hexagonal CaAg2Al [P63/mmc] was studied in r2SCAN meta-GGA, where its cell volume per atom equals 21.4 Å³ per atom. tetragonal Ag12AuIn3 [P4/mmm] was studied in DFT-LDA, where its mean density of states in a window of roughly ±0.4 eV centred on E_F equals 0.309 states/eV per atom. cubic RbBaRhF6 [F-43m] was studied in PET-MAD-S 1.6 (machine-learned potential), where its cell volume per atom equals 15.6 Å³ per atom. Within r2SCAN meta-GGA, HfCoSi [Pnma] (+2% biaxial strain in the (010) plane) is found to have a mean density of states in a window of roughly ±0.4 eV centred on E_F of 0.645 states/eV per atom and a mean in-plane stress σ_∥ (positive = tensile) of 6.122 GPa. tetragonal ZrNiCuSi2 [I-4m2] was studied in HSE06 hybrid DFT, where its computed bandgap energy equals 0.00 eV. A sheet of Ge2SeTe (-0.75% biaxial strain in its plane) was studied in DFT-LDA, where its computed bandgap energy equals 0.47 eV. C10H24Cu2N4O8 [P-1] (at 0.5 GPa) was studied in HISS (remark: not the ground state), where its largest local magnetic moment (spin contribution) equals 0.749 μB. orthorhombic V3GaC [Cmcm] (P = 1.5 GPa) was studied in DFT (PBEsol), where its mean density of states in a window of roughly ±0.2 eV centred on E_F equals 0.611 states/eV per atom. Within DFT (PBEsol), tetragonal RbAgC2 [P42/mmc] (remark: doubtful: two programs disagree under PBEsol) is found to have a harmonic mean of the directional hole effective masses of 2.402 mₑ. C6H6Br2N2O [P-1] was studied in HSE06+D3 (remark: doubtful), where its harmonic mean of the directional hole effective masses equals 3.969 mₑ. Ta5W3N6 [C2/m] was studied in PET-OMat-S (machine-learned potential), where its heat of formation equals -0.64 eV atom⁻¹. monoclinic C4H4N8 [P21/c] (P = 2 GPa) was studied in PBEsol+D3(BJ) (remark: doubtful), where its harmonic mean of the directional hole effective masses equals 3.479 mₑ. orthorhombic TiMoGe [Pnma] (+1% axial strain in the [010] direction) was studied in PET-OMat-S (machine-learned potential), where its E_strained − E_unstrained equals 0.696 meV per atom and its longitudinal stress in uniaxial tension (+) or compression (−) equals 1.406 GPa. keatite (SiO2) [P43212] (+3.6% shear deformation between [001] and [110]) was studied in DD-r2SCANH, where its computed smallest direct gap equals 10.24 eV. As measured, unstrained SiO2 (P42/mnm) has an optical gap of 8.75 eV (single crystal, 290 K, optical absorption threshold). Within DFT (PBEsol), monoclinic Mg2ScCrO6 [C2/m] is found to have a magnetization M of 0.10 μB/atom. Within LDA+U, MgVO3 [Cmcm] (-3% biaxial strain in the (010) plane, other dimensions held) is found to have a magnetization M of 0.20 μB/atom. Within r2SCAN meta-GGA, orthorhombic HfZr2PtAu2Al3 [Amm2] ((001) plane strained biaxially by -4.5%) is found to have a lattice parameter along the a axis of 3.916 Å, a b of 11.14 Å, a c-axis lattice parameter of 7.122 Å, a ρ of 11.02 g/cc, a mean nearest-neighbour (NN) spacing of 2.620 Å and a minimum distance from Zr to its nearest neighbors of 2.760 Å. Within DFT (PBEsol), monoclinic CoAg2Sn4 [C2/m] is found to have an incompressibility of 87 GPa. CuSn5Sb4 [I4/mmm] was studied in r2SCAN meta-GGA, where its heat of formation equals 0.13 eV atom⁻¹. tetragonal Li2BaSiO4 [I-42m] ((100) plane strained biaxially by +1%) was studied in DFT (PBEsol), where its cell volume per atom equals 12.3 Å³ per atom. When unstrained Li2BaSiO4 (P63cm) is measured, the volume is 12.55 Å³/atom (298 K, diffraction). Within rev-vdW-DF2, orthorhombic HfSe3 [Cmcm] is found to have a heat of formation of -1.03 eV atom⁻¹. HfIrGa5 [P4/mmm] was studied in PET-MAD-S 1.6 (machine-learned potential), where its cell volume per atom equals 16.9 Å³ per atom. Within HSE06 hybrid DFT, triclinic Ge2Bi2Te5 [P1] (ordered P1 structure with 44% unlike-atom pairs) is found to have a computed bandgap energy of 0.78 eV. rhombohedral B5P2As2Sb [R3m] was studied in DFT (PBEsol), where its cell volume per atom equals 13.6 Å³ per atom.